Calculated properties

With r²SCAN, we obtain for Ba3MgTaNbO9 (space group P3m1, No. 156) an electronic permittivity of 4.37, a lowest optical vibration at Γ of 100 cm⁻¹ and a highest vibration at Γ, with the longitudinal shift of 803 cm⁻¹.
With HSE, we obtain for Pb3V2O8 (space group P21/c) an electronic permittivity of 4.52, a lowest optical vibration at Γ of 10 cm⁻¹ and a highest vibration at Γ, with the longitudinal shift of 937 cm⁻¹.
Calculations on CaNiSi2O6 clinopyroxene with HSE06, on the structure from r2SCAN+U yield an electronic permittivity of 3.03.
Calculations on Gd2S3-type yttrium(III) oxide (space group Pnma, No. 62) with r²SCAN yield an electronic permittivity of 4.39, a lowest optical vibration at Γ of 72 cm⁻¹ and a highest vibration at Γ, with the longitudinal shift of 637 cm⁻¹. As measured, Y2O3 (Ia-3) has an electronic permittivity of 3.64.
With r²SCAN, we obtain for BiTa3O9 (space group P21/m, No. 11) an electronic permittivity of 5.51, a lowest optical vibration at Γ of -64 cm⁻¹ and a highest vibration at Γ, with the longitudinal shift of 961 cm⁻¹.
Calculations on double perovskite LiBa2ReO6 with r²SCAN yield an electronic permittivity of 4.31, a lowest optical vibration at Γ of 114 cm⁻¹ and a highest vibration at Γ, with the longitudinal shift of 810 cm⁻¹.
Calculations on PuNbO4 (space group C2/c, No. 15) with HSE06, on the structure from r2SCAN yield an electronic permittivity of 5.09.
Calculations on ordered Hf0.25Zr0.75O2 (space group P-1, No. 2) with r²SCAN yield an electronic permittivity of 4.78, a lowest optical vibration at Γ of 96 cm⁻¹ and a highest vibration at Γ, with the longitudinal shift of 806 cm⁻¹.
Calculations on La6MoO12 (space group R-3, No. 148) with r²SCAN yield an electronic permittivity of 4.58, a lowest optical vibration at Γ of 84 cm⁻¹ and a highest vibration at Γ, with the longitudinal shift of 722 cm⁻¹.
With HSE, we obtain for zinc orthogermanate (space group R-3, No. 148) an electronic permittivity of 3.04, a lowest optical vibration at Γ of 68 cm⁻¹ and a highest vibration at Γ, with the longitudinal shift of 824 cm⁻¹.
With HSE, we obtain for AlSiCN (space group P3m1, No. 156) an electronic permittivity of 5.25, a lowest optical vibration at Γ of 256 cm⁻¹ and a highest vibration at Γ, with the longitudinal shift of 994 cm⁻¹.
With HSE06, on the structure from r2SCAN+U, we obtain for manganese(II) tungstate (space group P2/c, No. 13) an electronic permittivity of 4.71. When it is measured, the electronic permittivity is 5.48 (monoclinic wolframite-type, single crystal, along b, 10 K, polarized infrared reflectivity).